Computed values

HgCd2F6 (P3112)
functional: DD-RSH-CAM with spin-orbit coupling
calculated DD-RSH-CAM direct–fundamental gap difference Eg,dir − Eg: 0.01 eV

rhombohedral ordered BaTe0.5S0.5 (No. 166)
functional: HSE06
calculated band gap Eg: 2.35 eV

rhombohedral CaGaSbO (No. 160)
functional: r2SCAN+rVV10
net magnetic moment μ: 0.00 Bohr magnetons per atom

tetragonal Ti6NiPd (No. 99)
functional: r2SCAN
modulus of rigidity (G): 47 GPa
Young's modulus: 127 GPa

cubic Sr2Pt (No. 225), (2 1 1) surface plane
functional: r2SCAN+rVV10
vacuum work function: 2.82 eV

monoclinic Pa2GeO6 (No. 11), (0 0 1) surface plane
functional: r2SCAN+rVV10
E_vac − E_VBM: 6.60 eV

Nb2Re (P-3m1), (0001) surface
functional: r2SCAN
vacuum work function: 3.62 eV

half-Heusler LiZnN
functional: the RPA on formation and cohesion (on r2SCAN's orbitals)
RPA energy of formation ΔEf: -0.39 eV atom⁻¹
RPA atomization energy per atom: 2.83 eV atom⁻¹
expt.: formation enthalpy -137 kJ/mol (powder, high-temperature oxide melt drop solution calorimetry)

orthorhombic CsBeScSe3 (No. 63)
functional: r2SCAN
bulk modulus K: 32 GPa

monoclinic Zr9N11 (No. 10)
functional: r2SCAN
atomic volume: 14.1 Å³/atom

orthorhombic Cs2Au3 (No. 64)
functional: r2SCAN+rVV10
net magnetic moment μ: 0.00 Bohr magnetons per atom

NdSbSiO6 (P312), F on O's site
functional: the study of a defect in HSE06 (on r2SCAN's structures)
remark: 4f levels left out
impurity donor depth below the bottom of the conduction band with the HSE06 hybrid functional: 1.56 eV
defect acceptor ionization energy EA − EV calculated with HSE06: 4.25 eV
HSE06 energy separation between the deepest defect level and the nearest band edge: 1.56 eV

triclinic GdBi11O12(SO3)6 (No. 1), (0 1 0) surface plane
functional: r2SCAN
remark: perhaps lowered by a distortion
surface energy σ: 0.44 J/m²

orthorhombic CsCdAl2As3 (No. 40), neutral Cd vacancy, Cd-rich chemical potentials
functional: r2SCAN
formation energy E_f: 1.39 eV

tetragonal MgHf2TiN4 (No. 123)
functional: r2SCAN
modulus of rigidity (G): 195 GPa
Young's modulus: 467 GPa

Sr2Nb6OF16 (I4/m)
functional: r2SCAN
modulus of rigidity (G): 12 GPa
Young's modulus: 32 GPa

wurtzite AlSb
functional: HSE06
calculated band gap Eg: 1.65 eV
expt.: AlSb (phase not stated): band gap 1.6 eV (indirect, conduction minimum near X)

monoclinic Mn3Al2Si4 (No. 5)
functional: r2SCAN
ρ_calc: 5.17 g/cm³
signed distance to the hull of all other phases (positive above): 82 meV/atom
cohesive energy of the solid: 4.16 eV atom⁻¹

Ge23WN32 (R-3m)
functional: r2SCAN
atomic volume: 10.0 Å³/atom

orthorhombic Sr2Nb2SiO7 (No. 26)
functional: HSE06
calculated band gap Eg: 1.82 eV

tetragonal Sr4Ti4CN7 (No. 111)
functional: r2SCAN
formation energy per atom: -1.37 eV atom⁻¹

rhombohedral CsPb26Se26Br (No. 160)
functional: HSEsol
atomic volume: 28.8 Å³/atom

Ba3MgSi2O8 (P-3m1)
functional: PBE0
calculated minimum direct band gap: 7.52 eV
ρ_calc: 5.19 g/cm³

trigonal AcO (No. 156)
functional: r2SCAN+rVV10
remark: the magnetic order is undecided
net magnetic moment μ: 0.04 Bohr magnetons per atom

tetragonal MgTaNbO6 (No. 113)
functional: r2SCAN
calculated band gap Eg: 2.84 eV

tetragonal BaAgTeF (No. 123)
functional: r2SCAN+rVV10
bulk modulus K: 51 GPa

NiBe3 (Pm-3m)
functional: r2SCAN
formation energy per atom: -0.26 eV atom⁻¹

Fe2SiO4 (Pnma)
functional: HSE06
formation energy per atom: -2.17 eV atom⁻¹
expt.: formation enthalpy -1438 kJ/mol, or -2.129 eV/atom (fayalite, 298.15 K)

tetragonal BaMgC (No. 129)
functional: r2SCAN
ρ_calc: 3.77 g/cm³
signed distance to the hull of all other phases (positive above): 405 meV/atom
cohesive energy of the solid: 3.49 eV atom⁻¹
electronic density of states at the Fermi level N(EF): 0.45 per eV per atom

monoclinic SiP (No. 12)
functional: the study of doping limits (r2SCAN+rVV10, against HSE06's band edges)
p-type dopability limit above the valence band edge: -0.56 eV
n-type pinning energy below the CBM: -0.50 eV
max(n-type doping limit below CBM, p-type doping limit above VBM): -0.50 eV

ZrTa2N (P4/nmm)
functional: r2SCAN
net magnetic moment μ: 0.00 Bohr magnetons per atom

cubic Fe3Si (No. 221)
functional: r2SCAN
net magnetic moment μ: 1.89 Bohr magnetons per atom
expt.: Fe3Si (DO3, Fm-3m): saturation moment per atom 1.2 μB (extrapolated to 0 K)